- L10 NiCu (space group P4/mmm): MACE-MPA-0 (machine-learned potential) (remark: without LO-TO splitting) top optical phonon 251 cm⁻¹
- griceite (LiF): DFT-PBE (remark: without LO-TO splitting) top optical phonon 271 cm⁻¹ [experimental value: highest zone-centre phonon = 305.2 cm⁻¹]
- TlSe-type InTlSe₂: DFT-PBEsol (remark: without LO-TO splitting) top optical phonon 227 cm⁻¹
- AlB2-type MgB₂ (space group P6/mmm, No. 191): DFT (LDA) (remark: without LO-TO splitting) top optical phonon 708 cm⁻¹
- RuLaC (space group P4/nmm, No. 129): DFT-r2SCAN (remark: without LO-TO splitting) top optical phonon 477 cm⁻¹
- WCo2Ag (space group P4/mmm): MACE-MPA-0 (machine-learned potential) (remark: without LO-TO splitting) top optical phonon 235 cm⁻¹
- Al₂IrTi (space group I4̄m2, No. 119): SevenNet-0 (machine-learned potential) (remark: without LO-TO splitting) top optical phonon 293 cm⁻¹
- InBPSb (space group R3m, No. 160): PET-OMat-S (machine-learned potential) (remark: without LO-TO splitting) top optical phonon 663 cm⁻¹